rev-vdW-DF2 gives a nanosheet of cobalt(II) bromide (2L, parallel orientation, Br eclipsing Br) an ionization potential of 6.0 eV.
r²SCAN+D4 gives a sheet of BiSbTe3 (two layers, turned 180°, Te over a deeper Te) a theoretical band gap of 0.7 eV.
AM05 predicts that Fe2CoNiB4 (Pm, no. 6) (m/n superlattice, m = 1, n = 1) (remark: doubtful: it includes the strain energy of another functional's geometry) has a formation energy of -0.4 eV/atom.
r²SCAN+rVV10 gives MnFeW2Si4 (Pmm2, no. 25) (m/n superlattice, m = 1, n = 1) a density of states within about 0.4 eV of the Fermi level of 0.553 states/eV per atom, a spin polarisation near the Fermi level of -0.06 % and a largest spin moment on one atom of 2.529 μB.
PBE gives AgPd (Pmmm, no. 47) (m/n superlattice, m = 3, n = 3) (remark: doubtful) a density of states within about 0.4 eV of the Fermi level of 0.676 states/eV per atom.
revPBE gives WRu2Co (P-6m2, no. 187) a magnetic moment of 0.4 μB/atom.
PBE gives ScCdInC2 (P-4m2, no. 115) a hole mass (harmonic mean over directions) of 0.867 m_e.
WC predicts that CdMg3S4 (Cm) has a formation energy of -1.3 eV/atom.
Experimentally, AgCl (Fm-3m) has a volume of 21.33 Å³/atom (diffraction). r²SCAN gives rock-salt silver chloride a volume of 21 Å³/atom.
r²SCAN gives a nanosheet of InScSTe2 (remark: doubtful: it includes the strain energy of another functional's geometry) a formation energy of -1.1 eV/atom.
PET-MAD-S 1.6 (machine-learned potential) gives InBPSb (P3m1, no. 156) an elastic constant C44 of 27.80 GPa, a highest zone-centre vibration of the computed cell of 664.2 cm⁻¹, a Poisson's ratio (Hill average) of 0.270, a Vickers hardness (empirical estimate) of 6.328 GPa, a longitudinal speed of sound in a polycrystal of 4.999 km/s and a transverse speed of sound in a polycrystal of 2.806 km/s.
optB86b-vdW gives a nanosheet of molybdenum ditelluride (2L, parallel orientation, Te eclipsing Te) an ionization potential of 5.0 eV.
rev-vdW-DF2 predicts that ordered MgS0.5Se0.5 (Pmc2_1, no. 26) has a theoretical band gap of 2.8 eV.
PET-OMat-S (machine-learned potential) gives HfTiCN (Pm, no. 6) (m/n superlattice, m = 2, n = 2) a volume of 11 Å³/atom.
LDA predicts that PtNiGe2 (Pmn21) has a volume of 14 Å³/atom.
PBEsol predicts that ordered Al0.5Ga0.5N (P-6m2, no. 187) (m/n superlattice, m = 1, n = 1) has a volume of 11 Å³/atom.